Calculations on Bi8In2Pd30P [P4/mmm] (spin-unpolarized) with r²SCAN yield a cell volume per atom of 17.1 Å^3/atom.
Calculations on Mo7PtSe16 [P1] with r2SCAN+rVV10 yield a cell volume per atom of 21.1 Å^3/atom.
With r2SCAN+rVV10, we obtain for Zn2MgAs2 [P-3m1] a cell volume per atom of 18.8 Å^3/atom.
With LDA, we obtain for Zn15BeO16 [Cm] a cell volume per atom of 11.0 Å^3/atom.
Calculations on Ruddlesden-Popper RuBa2O4 with r²SCAN yield a cell volume per atom of 15.3 Å^3/atom.
Calculations on Hf3La4O12 [R-3] with r²SCAN yield a cell volume per atom of 13.7 Å^3/atom.
Calculations on Ir2ThY [Amm2] with r²SCAN yield a cell volume per atom of 22.2 Å^3/atom.
Calculations on orthorhombic lithium indium sulfide with r²SCAN yield a cell volume per atom of 22.9 Å^3/atom. When LiInS2 (Pna21) is measured, the volume is 22.43 Å³/atom (diffraction).